compound & symmetry & case & theory & remark & result & experiment \\
\hline
MoW$_2$S$_9$ & Cmmm & under an applied pressure of 2 GPa & DFT (PBEsol) & - & length of lattice vector a 8.950 angstrom; length of lattice vector b 15.49 angstrom; c lattice constant 4.601 angstrom; ρ 3.917 g/cm^3; average distance from each atom to its closest neighbor 2.305 angstrom; d$_{min}$(W–first shell) 2.300 angstrom & - \\
WReS$_3$Se & P3m1 & - & DFT (LDA) & - & mean density of states in a window of roughly ±0.2 eV centred on E$_F$ 0.594 states/eV per atom; max. atomic spin moment m$_s$ 0.002 μ_B & - \\
ScGaAl$_6$N$_8$ & C2/m & - & PET-OMat-S (machine-learned potential) & - & volume 9.0 A^3/atom & - \\
SbTaC$_2$ & P6$_3$mc & - & DFT (PBE) & doubtful & volume 20.4 A^3/atom & - \\
tungsten(IV) sulfide & P6$_3$/mmc & - & optB86b-vdW & - & min. optical phonon freq. at Γ (imag. as negative) 26.21 cm⁻¹ & - \\
lithium zinc antimonide & P4/nmm & under biaxial strain of +0.5% in the (100) plane & DFT (r2SCAN) & - & c lattice constant 6.875 angstrom; ρ 5.105 g/cm^3; average distance from each atom to its closest neighbor 2.785 angstrom; d$_{min}$(Sb–first shell) 2.744 angstrom; longest Sb bond length in the first coordination shell 3.083 angstrom & unstrained LiZnSb (GaGeLi type, P63mc): density = 5.222 g/cm³ \\
WMoSe$_2$Te$_2$ & P$\bar{6}$m2 & - & revPBE & - & direction-averaged hole mass m$_h$ (harmonic mean) 0.620 m0 & - \\
TaNb$_3$N$_4$ & C2 & ordering with C2 symmetry, 50% of pairs unlike & DFT (PBEsol) & - & mean density of states in a window of roughly ±0.4 eV centred on E$_F$ 0.112 states/eV per atom & - \\
fcc molybdenum & - & - & DFT (PBEsol) & - & mean density of states in a window of roughly ±0.2 eV centred on E$_F$ 1.230 states/eV per atom; mean Fermi velocity ⟨v$_F$⟩ 5.575 10⁵ m/s & - \\
KGdIr$_2$S$_6$ & P4/mmm & - & DFT (PBE) & - & length of lattice vector a 4.619 angstrom; c lattice constant 9.603 angstrom; ρ 6.265 g/cm^3; average distance from each atom to its closest neighbor 2.515 angstrom; d$_{min}$(Gd–first shell) 2.972 angstrom; longest Gd bond length in the first coordination shell 3.266 angstrom & - \\
Sn$_4$S$_5$Se$_3$ & Pm & - & vdW-DF-cx & doubtful: it includes the strain energy of another functional's geometry & E$_{form}$ -0.48 eV/atom & - \\
Al$_4$Sb$_3$P & P$\bar{4}$3m & +2% axial strain in the [111] direction & DFT (PBEsol) & - & min. optical phonon freq. at Γ (imag. as negative) 66.58 cm⁻¹ & - \\
orthorhombic BaSrHf2O6 & Amm2 & - & HSEsol & - & theoretical electronic band gap 5.18 eV & - \\
MnFePtCo$_9$ & P3m1 & - & DFT (PBE) & - & E$_{form}$ 0.03 eV/atom & - \\
w-boron nitride & P6$_3$mc & biaxially strained by +1.5% in the (0001) plane, cell otherwise fixed & non-SCC DFTB (tight binding) & - & min. optical phonon freq. at Γ (imag. as negative) 457.4 cm⁻¹ & - \\
fcc gold & - & - & DFT (PBE) & - & bulk modulus B 138 GPa & bulk modulus = 173.2 GPa (298 K, isothermal) \\
Nb$_4$CAs$_3$ & P3m1 & - & PET-MAD-S 1.6 (machine-learned potential) & - & volume 16.0 A^3/atom & - \\
Ti3P-type Ta$_3$Si & - & +0.8% axial strain in the [001] direction & DFT (r2SCAN) & - & length of lattice vector a 10.15 angstrom; c lattice constant 5.233 angstrom; ρ 14.08 g/cm^3; average distance from each atom to its closest neighbor 2.577 angstrom; d$_{min}$(Ta–first shell) 2.569 angstrom; longest Ta bond length in the first coordination shell 3.235 angstrom & unstrained Ta3Si (PTi3 type, P42/n): a = 10.193, c = 5.175 Å, density = 14.11 g/cm³ \\
Ga2AlP3 & I-4m2 & - & DFT (PBEsol) & - & elastic stiffness constant C$_{33}$ 132.2 GPa; elastic stiffness constant C$_{44}$ 64.47 GPa & - \\
Fe$_3$RhN & Pm$\bar{3}$m & - & DFT (LDA) & - & bulk modulus B 207 GPa & - \\
Ru$_2$GeSi & P2$_1$ & - & HSEsol & - & theoretical electronic band gap 0.66 eV & RuSi0.5Ge0.5 (alloy, P213): band gap = 0.2 eV (electrical transport) \\
CdTeMoO$_6$ & - & nanosheet & DFT (r2SCAN) & - & length of lattice vector a 5.278 angstrom; average distance from each atom to its closest neighbor 1.864 angstrom; thickness t measured between outermost atomic centres 7.824 angstrom; d$_{min}$(O–first shell) 1.709 angstrom; longest O bond length in the first coordination shell 1.888 angstrom & - \\
Zr6CoAlSb & P-6 & - & DFT (PBEsol) & - & mean density of states in a window of roughly ±0.4 eV centred on E$_F$ 0.982 states/eV per atom & - \\
InAlP$_2$ & P$\bar{4}$m2 & +1% axial strain in the [001] direction & PBE0@PBE & - & theoretical electronic band gap 2.87 eV & Al0.5In0.5P (alloy, F-43m): smallest direct gap = 2.69 eV (film, 5 K) \\